bridgmanite (MgSiO3) in Pnma | r2SCAN | volume per atom 8 Å3/atom [expt.: volume = 8.13 Å³/atom (diffraction)]
NaSbSeS in Cc | HSE06 | calculated minimum direct band gap 1.89 eV
AgPb2BiTe4 in Cmmm, #65 | r2SCAN+rVV10 | density 8.13 g cm⁻³ | signed distance to the hull of all other phases (positive above) 38 meV/atom | E_coh per atom 3.05 eV atom⁻¹ | D(EF) 0.01 per eV per atom
FrTlSn2Po6 in P1 | r2SCAN | density 7.18 g cm⁻³ | signed distance to the hull of all other phases (positive above) 41 meV/atom
Sr2MnFeO6 in Fm-3m, #225 | r2SCAN+U | net spin moment 0.7 μ_B/atom
Ba2TiOF6 in Cc, #9 | PBE | density 4.70 g cm⁻³ | signed distance to the hull of all other phases (positive above) 11 meV/atom | E_coh per atom 5.59 eV atom⁻¹
MnAl2Te4 in I-42m, #121 | r2SCAN | ΔHf -0.6 eV atom⁻¹
Ti3N4 in Pm-3m | r2SCAN | net spin moment 0.1 μ_B/atom
Rh3Si2 in P-3m1, #164 | r2SCAN | ΔHf -0.9 eV atom⁻¹
lithium perchlorate in I-42m, #121 | r2SCAN+rVV10 | area-normalized exfoliation energy 17.2 meV/Å^2
CsCu2AsO4 in I4/mcm, #140 | r2SCAN | density 3.97 g cm⁻³ | E_coh per atom 4.04 eV atom⁻¹
LiTeO2Br in P21/m | HSE06 | calculated minimum direct band gap 3.88 eV
Zr3Ni3Sb4 in I-43d, #220 | PBE | ΔHf -0.7 eV atom⁻¹
FeOCl-type zirconium nitride iodide | r2SCAN+D3 | density 5.29 g cm⁻³ | signed distance to the hull of all other phases (positive above) -126 meV/atom [expt.: density = 5.31 g/cm³ (FeOCl type, X-ray density, X-ray powder diffraction)]
Th5Sn4 in P63/mcm, #193 | r2SCAN | net spin moment 0.0 μ_B/atom
C3H3PN2 in Cm, #8 | r2SCAN+D4 | density 1.34 g cm⁻³ | signed distance to the hull of all other phases (positive above) 506 meV/atom
rhodium orthovanadate in P-1, #2 | HSE06 | calculated energy gap 1.0 eV
Sc2TiMnC4 in Immm, #71 | PBE | volume per atom 11 Å3/atom
Si3P2S6 in I-43m, #217 | r2SCANh | calculated minimum direct band gap 3.83 eV | density 2.22 g cm⁻³ | signed distance to the hull of all other phases (positive above) 56 meV/atom
Hf3GeO8 in I-42m, #121 | PBE | density 9.17 g cm⁻³ | E_coh per atom 6.98 eV atom⁻¹
Ba3BiO in Pm-3m, #221 | PBE | density 6.43 g cm⁻³ | signed distance to the hull of all other phases (positive above) 39 meV/atom | E_coh per atom 3.75 eV atom⁻¹ | D(EF) 0.58 per eV per atom
AsP in P213, #198 | PBE | density 4.02 g cm⁻³ | signed distance to the hull of all other phases (positive above) 73 meV/atom | E_coh per atom 3.15 eV atom⁻¹
cubic CsFeO2 | DFT (HSE06) | HSE06 band gap before the G0W0 quasiparticle correction 4.96 eV
Ru2TaSn in Fm-3m, #225 | PBE | volume per atom 16 Å3/atom